Simulation summary

r²SCAN run on Ga2AlLaO6 [R-3] finished: average volume per atom = 12 Å^3/atom
r²SCAN run on Sc5As4S [I4/mmm] finished: average volume per atom = 20 Å^3/atom
r²SCAN run on HgCu2SiTe4 [Pmn2_1] finished: average volume per atom = 28 Å^3/atom
SevenNet-0 (machine-learned potential) run on ordered Hf0.5Zr0.5Mo2O8 [C2], at 10 GPa finished: average volume per atom = 12 Å^3/atom
PET-OMAD-S+D3(BJ) (machine-learned potential) run on GaAl5P4As2 [Cm] finished: average volume per atom = 21 Å^3/atom
r²SCAN run on YPt2Ge2 [I4/mmm] finished: average volume per atom = 19 Å^3/atom
EAM (force field) run on Co2Ta [C2/m] finished: average volume per atom = 13 Å^3/atom [observed: Co2Ta (Fd-3m): volume = 12.59 Å³/atom (diffraction)]
PBEsol run on Nb3Mo2Ru [Cmmm], +1.5% biaxial strain in the (001) plane finished: average volume per atom = 16 Å^3/atom
PET-MAD-S 1.6 (machine-learned potential) run on WMoRu5Ag [Amm2], +0.8% biaxial strain in the (001) plane finished: average volume per atom = 14 Å^3/atom
MACE-MPA-0 (machine-learned potential) run on Rh5Pd [P-3m1] finished: average volume per atom = 14 Å^3/atom
HSE06 run on VTi3C2P2 [P-3m1], +3.6% uniaxial strain along [0001] finished: average volume per atom = 12 Å^3/atom
HSE06+D3 run on MoClI3 [P63mc] finished: average volume per atom = 45 Å^3/atom
SOGGA11 run on Ni4AgSn2Sb [I4/mmm] finished: average volume per atom = 19 Å^3/atom
r2SCAN+D3(BJ) run on AlGaS2 [Cm] finished: average volume per atom = 22 Å^3/atom
r2SCAN+D3(BJ)-ATM run on ordered Ga0.5Al0.5As [P3m1] finished: average volume per atom = 23 Å^3/atom
PBEsol run on paramontroseite vanadium(IV) oxide, -0.8% biaxial strain in the (010) plane finished: average volume per atom = 10 Å^3/atom [observed: unstrained VO2 (Pnma): volume = 11.21 Å³/atom (diffraction)]
PBEsol run on ordered Mg0.4Cd0.2Zn0.4Se [I-4m2], +2.4% uniaxial strain along [100] finished: average volume per atom = 25 Å^3/atom
PBEsol run on IrBa2O4 [I4/mmm], +1.6% biaxial strain in the (100) plane finished: average volume per atom = 15 Å^3/atom
PBEsol run on TaAl2C2 [Imm2] finished: average volume per atom = 12 Å^3/atom
AM05 run on chalcopyrite silver aluminium diselenide, -0.5% biaxial strain in the (001) plane finished: average volume per atom = 24 Å^3/atom [observed: unstrained AgAlSe2 (I-42d): volume = 23.83 Å³/atom (diffraction)]
r²SCAN run on AuCaSb [P6_3mc], +2.4% biaxial strain in the (10-10) plane finished: average volume per atom = 26 Å^3/atom [observed: unstrained AuCaSb (P63/mmc): volume = 23.85 Å³/atom (diffraction)]
PET-OMat-S (machine-learned potential) run on Cs2RbKCd4Sb4 [C2/m], at 2 GPa finished: average volume per atom = 36 Å^3/atom
GFN1-xTB (tight binding) run on V2Ti2C3 [C2/m], -1.5% biaxial strain in the (001) plane finished: average volume per atom = 10 Å^3/atom
r²SCAN run on copper(II) aluminate spinel, +1% uniaxial strain along [001] finished: average volume per atom = 9 Å^3/atom [observed: unstrained CuAl2O4 (Fd-3m): volume = 9.33 Å³/atom (diffraction)]
r2SCAN+D3(BJ) run on ordered TiReS3.5Te0.5 [Pm] finished: average volume per atom = 19 Å^3/atom
LDA run on Co2YP2 [I4/mmm] finished: average volume per atom = 13 Å^3/atom
PBEsol run on GaCuMg4 [I422], at 4 GPa finished: average volume per atom = 18 Å^3/atom
PBEsol run on Mg3Y3RhAgAu [P-6] finished: average volume per atom = 22 Å^3/atom
r²SCAN run on strontium monoxide [P6_3/mmc] finished: average volume per atom = 17 Å^3/atom [observed: SrO (Fm-3m): volume = 17.01 Å³/atom (diffraction)]
PBEsol run on Na4TeO5 [I4] finished: average volume per atom = 13 Å^3/atom [observed: Na4TeO5 (P-1): volume = 11.88 Å³/atom (diffraction)]
MACE-MPA-0 (machine-learned potential) run on Zr2LaNaO6 [Pmn2_1] finished: average volume per atom = 14 Å^3/atom
LDA run on WAg2Br6 [R-3] finished: average volume per atom = 25 Å^3/atom